| Compound | Space group | Case | Method | Remark | Result | observed |
|---|---|---|---|---|---|---|
| tetragonal KC2S2 | I4/mmm | - | PBEsol | - | static permittivity 6.3 | - |
| tetragonal RbZnP | P4/nmm | - | LDA | doubtful: it includes the strain energy of another functional's geometry | energy of formation -0.41 eV per atom | - |
| Rb2ScO6Cl | Fm-3m | - | SCAN+rVV10 | - | volume 11.8 Å³ per atom | - |
| trigonal MgCdSSe | P3m1 | -0.5% biaxial strain in the (0001) plane | DD-PBE0 | - | calculated smallest direct gap 2.557 eV | - |
| trigonal SnSi6C | P3m1 | - | PET-OMat-S (machine-learned potential) | - | energy of formation 0.40 eV per atom | - |
| monoclinic ordered Sr0.5Ca0.5O2 | C2 | - | AM05 | - | mean electron mass 1.21 electron masses | - |
| rhombohedral V3Nb3Ir2 | R32 | - | HSEsol+SOC | - | density of states within about 0.2 eV of the Fermi level 0.383 states/eV per atom | - |
| rhombohedral Cs2SnHgBr6 | R-3 | - | LDA | doubtful; without LO-TO splitting | top optical phonon 161 cm⁻¹ | - |
| tetragonal HfIn2Al | I-4m2 | - | SevenNet-0 (machine-learned potential) | - | elastic constant C11 96.15 GPa; elastic constant C12 101.4 GPa; elastic constant C13 57.06 GPa; elastic constant C33 125.4 GPa; elastic constant C44 14.67 GPa | - |
| rhombohedral ZnGeSe3 | R-3 | - | LDA | doubtful: it relaxed to a cell whose proportions differ from the given one's by over 8% | energy of formation -0.25 eV per atom | - |
| hexagonal Ta2GaB | P6_3/mmc | - | PBEsol | - | density of states within about 0.2 eV of the Fermi level 0.214 states/eV per atom; shear modulus (Hill average) 118.3 GPa; Young's modulus (Hill average) 293.6 GPa; elastic constant C11 331.9 GPa; elastic constant C12 114.4 GPa; elastic constant C13 128.4 GPa | - |
| trigonal ZrMo3S6Te2 | P3m1 | - | HSE06+D3(BJ) | - | net moment 0.01 μB per atom | - |
| theta-aluminium oxide | C2/m | - | r2SCAN+D4 | - | calculated smallest direct gap 5.880 eV | Al2O3 (R-3c): band gap 8.8 eV |
| TiHfCr4 | F-43m | - | MS-PBEl | - | volume 13.8 Å³ per atom | - |
| cubic MoNi3 | Pm-3n | - | HSE06 | - | shear modulus (Hill average) 65.61 GPa; Young's modulus (Hill average) 181.2 GPa; elastic constant C11 483.5 GPa; elastic constant C12 137.0 GPa; elastic constant C44 29.53 GPa; Poisson's ratio (Hill average) 0.380 | - |
| tetragonal NaCuHgSnSe4 | I-4 | - | SCAN0 | - | calculated smallest direct gap 1.533 eV | - |
| rhombohedral Sn4As7N | R3 | - | PBEsol | - | lowest optical phonon at the zone centre (negative if imaginary) 30.13 cm⁻¹ | - |
| Y3InZn2 | P4/mmm | - | PBEsol | - | density of states within about 0.4 eV of the Fermi level 0.775 states/eV per atom; highest zone-centre vibration of the computed cell 182.1 cm⁻¹ | - |
| triclinic selenium monosulfide | P1 | +3% biaxial strain in the (010) plane, other dimensions held | r2SCAN+D3(BJ) | doubtful: it relaxed to a cell whose proportions differ from the given one's by over 8% | lowest optical phonon at the zone centre (negative if imaginary) 61.33 cm⁻¹ | - |
| orthorhombic MgTiZrPd | Cmm2 | - | PBEsol | doubtful: it relaxed to a cell whose proportions differ from the given one's by over 8% | density of states within about 0.4 eV of the Fermi level 0.698 states/eV per atom; highest zone-centre vibration of the computed cell 270.2 cm⁻¹ | - |
| rhombohedral LaNiCu2 | R-3m | - | SevenNet-0 (machine-learned potential) | - | volume 18.1 Å³ per atom | - |
| cubic ordered PdIn0.5Ga0.5 | Fm-3m | on the lattice of Pd2InAl | r2SCAN | - | mean distance to the nearest neighbour 2.744 Å; mean distance from the Ga site to its 8 nearest neighbours 2.744 Å | - |
| rhombohedral NaSbSe2 | R-3m | +1.5% biaxial strain in the (11-20) plane | HSE06 | - | calculated band gap 1.09 eV | unstrained NaSbSe2 (Fm-3m): band gap 1.3 eV (298 K, approximate) |
| monoclinic AgBrCl | P2_1/m | +2% uniaxial strain along [010], other dimensions held | vdW-DF3-opt2 | - | calculated band gap 0.00 eV | - |